First-principles data

In the lab, Sr2Fe3O3Se2 (Pbam) shows a = 7.812, b = 10.238, c = 3.994 Å (298 K, synchrotron powder X-ray diffraction, on the paper's own axes). Sr2Fe3O3Se2 (space group Pbam) was studied in r2SCAN meta-GGA, where its length of lattice vector a equals 7.633 Å, its b-axis length equals 10.32 Å and its cell length c equals 4.011 Å. Within r2SCAN meta-GGA, Zn substituting for Mg in akimotoite (MgSiO3) (space group R-3) (1 in 8) is found to have a length of lattice vector a of 4.733 Å, a cell length c of 13.59 Å, a ⟨dNN⟩ (dopant site, 6-fold coordination) of 2.120 Å and a ΔV_atom/V_atom of 0.307 %. Within DFT (PBEsol), Hg2ZnSTe2 (space group Cm) is found to have a length of lattice vector a of 14.47 Å, a b-axis length of 4.339 Å and a cell length c of 12.29 Å. A N-on-O substitution (N_O) (site 2 of 3) in Bi3GaO6 (space group P2_1/c) (1 in 24) was studied in DFT (PBEsol), where its length of lattice vector a equals 5.516 Å, its b-axis length equals 6.251 Å, its cell length c equals 9.740 Å and its ΔV_atom/V_atom equals 1.445 %. Within HSE06 hybrid DFT, a N-on-O substitution (N_O) (site 1 of 2) in Ca5VO6 (space group C2/m) (1 in 24) (remark: not the ground state) is found to have a length of lattice vector a of 5.771 Å, a b-axis length of 10.00 Å, a cell length c of 5.761 Å, a ⟨dNN⟩ (dopant site, 6-fold coordination) of 2.337 Å and a ΔV_atom/V_atom of 0.086 %. BaCaMg (space group C2/m) was studied in r2SCAN meta-GGA, where its length of lattice vector a equals 12.24 Å, its b-axis length equals 7.108 Å and its cell length c equals 7.489 Å. In the lab, HfV2O7 (Pa-3) shows a = 8.753 Å (diffraction). HfV2O7 (space group Pa-3) was studied in r2SCAN meta-GGA, where its length of lattice vector a equals 8.873 Å. Within r2SCAN meta-GGA, a Nb-on-Zr substitution (Nb_Zr) (13-fold site) in Zr3Ge (space group I-4) (4.17% Nb) is found to have a length of lattice vector a of 11.10 Å, a cell length c of 5.457 Å, a ⟨dNN⟩ (dopant site, 13-fold coordination) of 3.138 Å and a ΔV_atom/V_atom of -0.768 %.